According to HSE06+D3(BJ), Ga2AsBi in No. 115 (on the lattice of Ga2AsSb) has a calculated band gap of 0.00 eV.
As measured, FeF2 (P42/mnm) has an ordered moment of 4.05 μB (rutile, powder, for Fe, neutron diffraction). At the LDA (VWN) level, ferrous fluoride in No. 136 shows a density of states within about 0.2 eV of the Fermi level of 0.594 states/eV per atom, a spin polarisation near the Fermi level of -100 % and a largest spin moment on one atom of 3.548 μB.
According to MS2, MnNiGeSn in F-43m has a density of states within about 0.2 eV of the Fermi level of 0.603 states/eV per atom, a mean Fermi velocity of 4.361 10⁵ m/s, a spin polarisation near the Fermi level of -6.45 % and a largest spin moment on one atom of 3.996 μB.
At the PBEsol level, GeSi5 in No. 44 (+3% uniaxial strain along [001]) shows a lattice constant a of 3.845 Å, a lattice constant b of 11.53 Å, a lattice constant c of 5.640 Å, a density of 2.831 g/cm³, a mean distance to the nearest neighbour of 2.372 Å and a shortest distance from Ge to its first shell of neighbours of 2.408 Å.
According to PBE, Pb3Hf2O7 in No. 139 (remark: doubtful: it includes the strain energy of another functional's geometry) has a formation energy of -2.28 eV/atom.
According to PBEsol, Al4PAs2Sb in No. 6 (-0.75% biaxial strain in the (010) plane) has a longest distance from P to its first shell of neighbours of 2.404 Å and a strain normal to the (010) plane of 0.533 %.
At the vdW-DF-cx level, Pb2ZrRuO6 in No. 25 (remark: doubtful: the run may have ended in a false, metastable or unconverged electronic or spin state) shows a density of states within about 0.2 eV of the Fermi level of 0.560 states/eV per atom and a largest spin moment on one atom of 0.000 μB.
According to PBE+U, Li2NiP2O7 in No. 74 (remark: doubtful) has a hole mass (harmonic mean over directions) of 3.709 m_e.
According to PBE, Ga2AlAs3 in No. 156 has a lowest optical phonon at the zone centre (negative if imaginary) of 55.29 cm⁻¹.
According to PBEsol, Sr3GaNbO7 in No. 107 has an electron effective mass of 0.42 m_e.
According to PET-OMAD-S+D3(BJ) (machine-learned potential), cesium strontium chloride in No. 8 (-1.5% uniaxial strain along [100]) (remark: doubtful) has a volume of 33.9 Å³/atom.
At the PET-OMat-S (machine-learned potential) level, Tl2AlGaSSe3 in No. 156 (remark: doubtful: it includes the strain energy of another functional's geometry) shows a formation energy of -0.36 eV/atom.
In experiments on unstrained TiO2 (P42/mnm), the volume is 10.40 Å³/atom (diffraction). According to PBEsol, titania-II (-1.2% biaxial strain in the (010) plane) has a volume of 10.0 Å³/atom.
Experimentally, GeTe (R3m) has a shear modulus of 20 GPa (resonant ultrasound spectroscopy at room temperature), a Young's modulus of 50.9 GPa (resonant ultrasound spectroscopy at room temperature) and a Poisson's ratio of 0.27 (resonant ultrasound spectroscopy at room temperature). According to rVV10, germanium monotelluride in No. 62 has a shear modulus (Hill average) of 22.42 GPa, a Young's modulus (Hill average) of 52.89 GPa, an energy relative to the R3m structure of 20.48 meV/atom and a Poisson's ratio (Hill average) of 0.179.
According to PBEsol, K2PbClF6 in No. 225 has a volume of 21.2 Å³/atom.
According to GFN1-xTB (tight binding), zirconium(IV) sulfide in No. 14 (-0.8% biaxial strain in the (010) plane) has a calculated smallest direct gap of 0.741 eV.
According to r2SCAN, Bi2RuFeO6 in No. 146 (+2.4% uniaxial strain along [0001]) has a magnetic moment of 0.49 μB/atom.
At the PBEsol level, marcasite-type FeP2 in Pnnm shows a shear modulus (Hill average) of 166.9 GPa, a Young's modulus (Hill average) of 392.2 GPa, a Poisson's ratio (Hill average) of 0.175, a longitudinal speed of sound in a polycrystal of 8.935 km/s and a transverse speed of sound in a polycrystal of 5.607 km/s.
According to PBE+D3(BJ), BiAsSeTe2 in R3m has a formation energy of -0.16 eV/atom.
According to PBE+rVV10L, HgSiN2 in No. 33 (at 2.5 GPa) (remark: doubtful: it includes the strain energy of another functional's geometry) has an enthalpy relative to the I-42d structure of 7.01 meV/atom.
At the PBE+D4 level, an atomically thin sheet of indium monosulfide shows a calculated smallest direct gap of 1.989 eV.
According to PBE+D3(BJ), niobium disulphide in No. 164 (+2% biaxial strain in the (0001) plane) has a volume of 18.8 Å³/atom.
As measured, unstrained LiBaB3S6 (Cc) has a volume of 22.00 Å³/atom (diffraction). According to PET-OMat-S (machine-learned potential), LiBaB3S6 in No. 9 (+1% biaxial strain in the (001) plane) has a volume of 23.6 Å³/atom.
According to LDA, Sc2InGaS6 in No. 8 (remark: without LO-TO splitting) has a highest zone-center phonon of 416 cm-1.
Experimentally, Ga0.5Al0.5N (alloy, P63mc) has an electronic permittivity of 4.4 (film, in the basal plane, infrared ellipsometry). According to PBEsol, ordered Ga0.5Al0.5N in No. 156 has a mean electronic relative permittivity of 5.235, a long-wavelength refractive index (mean over directions) of 2.288 and a birefringence (extraordinary less ordinary index) of 0.041.
According to MACE-MPA-0 (machine-learned potential), CuCdSn2O6 in No. 146 has a volume of 12.6 Å³/atom.
According to LDA, In3PAsSb in No. 156 (+3% shear strain between [1-100] and [0001]) has an energy relative to the unstrained cell of 1.790 meV/atom and a shear stress of 0.668 GPa.
According to PBEsol+D3(BJ), an atomically thin sheet of SnSSe (+1.5% uniaxial strain in its plane, at right angles to a shortest lattice vector) (remark: doubtful) has an electron affinity of 5.58 eV.
According to GFN1-xTB (tight binding), In3Ga2AlP6 in No. 8 (+1% uniaxial strain along [100]) has a volume of 24.1 Å³/atom.
At the PBE level, ScGaAl4N6 in No. 8 shows a mean distance from the Sc site to its 4 nearest neighbours of 2.071 Å.
According to PBE+D3(BJ), ordered Ga0.5Al1.5O3 in No. 155 (remark: doubtful: it includes the strain energy of another functional's geometry) has an energy relative to the R3 order of 8.745 meV/atom.
According to PBE+D4, CaLiO2 in No. 123 has a density of states within about 0.4 eV of the Fermi level of 0.657 states/eV per atom and a highest zone-centre vibration of the computed cell of 626.9 cm⁻¹.